{"formula": "Hf2N2Se", "sg": "P63/mmc", "case": "+0.8% biaxial strain in the (0001) plane", "xc": "PET-OMat-S (machine-learned potential)", "volume [Å³ per atom]": 15.2}
{"formula": "Ba₄HfSn₂RuO₁₂", "sg": "R3̄m, No. 166", "xc": "PBEsol", "volume [Å³ per atom]": 14.6}
{"formula": "TiVIr₆", "sg": "P6̄m2, No. 187", "case": "20 GPa", "xc": "SevenNet-0 (machine-learned potential)", "volume [Å³ per atom]": 13.5}
{"formula": "MoWPt₄Si₆", "sg": "Pm, No. 6", "xc": "r2SCAN", "volume [Å³ per atom]": 14.7}
{"formula": "CO₂", "sg": "Fm3̄m, No. 225", "expt.": "CO2 (Pa-3): volume = 14.82 Å³/atom (150 K, diffraction)", "xc": "SevenNet-l3i5 (machine-learned potential)", "volume [Å³ per atom]": 7.4}
{"formula": "RuO2", "sg": "C2/m", "case": "-0.5% biaxial strain in the (001) plane", "expt.": "unstrained RuO2 (P42/mnm): volume = 10.46 Å³/atom (diffraction)", "xc": "MACE-MPA-0 (machine-learned potential)", "volume [Å³ per atom]": 11.6}
{"formula": "Ag₂NiAu", "sg": "P4/mmm, No. 123", "case": "3 GPa", "xc": "PET-OMAD-S (machine-learned potential)", "volume [Å³ per atom]": 14.8}
{"formula": "AgCuBi", "sg": "I4/mmm", "xc": "LDA", "volume [Å³ per atom]": 19.2}
{"formula": "TiVRh", "sg": "P2/c", "case": "+1.5% biaxial strain in the (001) plane", "xc": "PBEsol", "volume [Å³ per atom]": 14.2}
{"formula": "antipolar orthorhombic HfO₂", "case": "-1% axial strain in the [100] direction", "expt.": "unstrained HfO2 (Pbca): volume = 11.04 Å³/atom (diffraction)", "xc": "PET-OMAD-S (machine-learned potential)", "volume [Å³ per atom]": 10.8}
{"formula": "Ta₃W₃Mo₂", "sg": "Immm, No. 71", "case": "+1.2% axial strain in the [001] direction", "xc": "HISS", "volume [Å³ per atom]": 16.4}
{"formula": "Hf₅ZrSe₈", "sg": "P1, No. 1", "case": "+1% axial strain in the [001] direction", "xc": "r2SCAN", "volume [Å³ per atom]": 22.1}
{"formula": "WGe₂", "sg": "P6₂22, No. 180", "xc": "PBEsol", "volume [Å³ per atom]": 15.0}
{"formula": "C₁₆H₁₁BrO", "sg": "P2₁/c, No. 14", "case": "3 GPa", "expt.": "C16H11BrO (P21/c) at ambient pressure: volume = 10.64 Å³/atom (153 K, diffraction)", "xc": "r²SCAN+D3(BJ)", "remark": "doubtful: the cell isn't fully relaxed", "volume [Å³ per atom]": 8.8}
{"formula": "dhcp Co", "expt.": "Co (Fm-3m): volume = 11.13 Å³/atom (diffraction)", "xc": "MEAM (force field)", "volume [Å³ per atom]": 11.1}
{"formula": "Sr₂Au₆In", "sg": "Fm3̄m, No. 225", "xc": "MS1", "volume [Å³ per atom]": 23.6}
{"formula": "La₂NiSb", "sg": "Pnma, No. 62", "case": "-2% axial strain in the [001] direction", "xc": "HSE06", "volume [Å³ per atom]": 27.4}
{"formula": "PtFe6Ni7", "sg": "P4/mmm", "xc": "PBEsol", "volume [Å³ per atom]": 11.2}
{"formula": "Mn3ZnC2", "sg": "P63/mmc", "case": "spins ferromagnetic", "xc": "PBEsol", "volume [Å³ per atom]": 9.9}
{"formula": "AlB2-type CrB₂", "case": "(0001) plane strained biaxially by -1%", "expt.": "unstrained CrB2 (P6/mmm): volume = 7.82 Å³/atom (diffraction)", "xc": "MACE-MPA-0 (machine-learned potential)", "volume [Å³ per atom]": 7.4}
{"formula": "NaScAs₂O₇", "sg": "C2, No. 5", "xc": "PBEsol", "volume [Å³ per atom]": 13.2}
{"formula": "Ba₂BiNbO₆", "sg": "I4/m, No. 87", "xc": "r2SCAN", "volume [Å³ per atom]": 15.8}
{"formula": "Mn₂CoGe", "sg": "P4/mmm, No. 123", "xc": "rVV10", "volume [Å³ per atom]": 12.2}
{"formula": "YLuP", "sg": "P4/nmm", "xc": "r2SCAN", "volume [Å³ per atom]": 22.4}